mercury sulfide HgS (Pnma)
functional: HSE06 hybrid DFT
calculated smallest direct band-gap energy E_g,dir: 2.86 eV
experiment: HgS (P3121): band gap = 2.0 eV (red form)

TiTeSe₂O₈ (Aem2)
functional: r²SCAN+rVV10
calculated smallest direct band-gap energy E_g,dir: 1.60 eV

Be6GeSi4O12 (I-43m)
functional: r2SCAN meta-GGA
calculated smallest direct band-gap energy E_g,dir: 5.62 eV

BiZn₄Sb₇O₁₆ (Pm)
functional: HSE06 hybrid DFT
calculated smallest direct band-gap energy E_g,dir: 3.45 eV

antifluorite Mg2Ge (Fm-3m)
functional: HSE06 hybrid DFT
calculated smallest direct band-gap energy E_g,dir: 1.72 eV
bandgap calculated with spin–orbit coupling (SOC): 0.45 eV
D_calc: 3.10 g cm⁻³
decomposition energy (negative if stable): -74 meV per atom
experiment: smallest direct gap = 1.64 eV, band gap = 0.54 eV (polycrystal), density = 3.08 g/cm³ (antifluorite)

Ta₉Ir₈AuGa₂Ge₇ (Imm2)
functional: HSE06 hybrid DFT
calculated smallest direct band-gap energy E_g,dir: 1.61 eV

lanthanum scandium iridium telluride LaSc₂IrTe₆ (Cmc2₁)
functional: HSE06 hybrid DFT
calculated smallest direct band-gap energy E_g,dir: 1.74 eV
D_calc: 6.01 g cm⁻³
decomposition energy (negative if stable): 89 meV per atom

Ca2MgS3 (P-3m1)
functional: HSE06 hybrid DFT
calculated smallest direct band-gap energy E_g,dir: 4.43 eV
D_calc: 2.62 g cm⁻³
decomposition energy (negative if stable): 27 meV per atom

LiNb(BO3)2 (R-3)
functional: r²SCANh
calculated smallest direct band-gap energy E_g,dir: 4.72 eV
bandgap calculated with spin–orbit coupling (SOC): 4.71 eV
D_calc: 3.70 g cm⁻³
decomposition energy (negative if stable): 73 meV per atom

SnSiTe2 (Cm)
functional: HSE06 hybrid DFT
calculated smallest direct band-gap energy E_g,dir: 0.54 eV

MgInSbSe (Pmn2₁)
functional: HSE06 hybrid DFT
calculated smallest direct band-gap energy E_g,dir: 1.21 eV

akimotoite (MgSiO₃)
functional: r2SCAN meta-GGA
calculated smallest direct band-gap energy E_g,dir: 7.21 eV
experiment: MgSiO3 (enstatite, Pbca): band gap = 8.8 eV (300 K, normal-incidence specular reflectance)

Zn₃ZrSb₈O₁₇ (P1)
functional: HSE06 hybrid DFT
calculated smallest direct band-gap energy E_g,dir: 2.79 eV

NiAs-type MgTe (P6₃/mmc)
functional: HSE06 hybrid DFT
calculated smallest direct band-gap energy E_g,dir: 2.82 eV
experiment: MgTe (zincblende, F-43m): band gap = 3.4 eV (direct, low temperature)

Ac₂Ge₂O₇ (P1̄)
functional: HSE06 hybrid DFT
calculated smallest direct band-gap energy E_g,dir: 5.22 eV
bandgap calculated with spin–orbit coupling (SOC): 5.11 eV

TmHF₂ (P3̄m1)
functional: r2SCAN meta-GGA
remark: 4f levels left out
calculated smallest direct band-gap energy E_g,dir: 4.48 eV

vanadium oxide V₂O₅ (P4)
functional: HSE06 hybrid DFT
calculated smallest direct band-gap energy E_g,dir: 2.63 eV
experiment: V2O5 (Pmmn): smallest direct gap = 2.3 eV (powder, diffuse reflectance)

Tl₂ZnSiSe₄ (I4̄2m)
functional: HSE06 hybrid DFT
calculated smallest direct band-gap energy E_g,dir: 1.16 eV
bandgap calculated with spin–orbit coupling (SOC): 0.88 eV
D_calc: 6.38 g cm⁻³
decomposition energy (negative if stable): 29 meV per atom

Ge₅S₁₈ (P2)
functional: optB86b-vdW
calculated smallest direct band-gap energy E_g,dir: 1.51 eV

SmTaO4 (C2/c)
functional: HSE06 hybrid DFT
remark: 4f levels left out
calculated smallest direct band-gap energy E_g,dir: 5.89 eV
bandgap calculated with spin–orbit coupling (SOC): 5.68 eV
experiment: optical gap = 3.68 eV (diffuse reflectance)

chromium niobium oxide CrNbO₄ (P2/c)
functional: r2SCAN meta-GGA
calculated smallest direct band-gap energy E_g,dir: 1.96 eV
bandgap calculated with spin–orbit coupling (SOC): 1.83 eV
experiment: CrNbO4 (alloy, P42/mnm): band gap = 2.39 eV (UV-vis diffuse reflectance)

Sr₂SiB₂O₇ (P4̄2₁m)
functional: HSE06 hybrid DFT
calculated smallest direct band-gap energy E_g,dir: 7.10 eV

PbI2 (P63/mmc)
functional: HSE06+D3
calculated smallest direct band-gap energy E_g,dir: 2.88 eV
D_calc: 6.41 g cm⁻³
decomposition energy (negative if stable): 83 meV per atom
experiment: PbI2 (P-3m1): band gap = 2.4 eV; PbI2 (hexagonal (brucite type), P-3m1): density = 6.16 g/cm³

ThMgAsN (P4/nmm)
functional: HSEsol
calculated smallest direct band-gap energy E_g,dir: 1.66 eV
D_calc: 7.34 g cm⁻³
decomposition energy (negative if stable): -58 meV per atom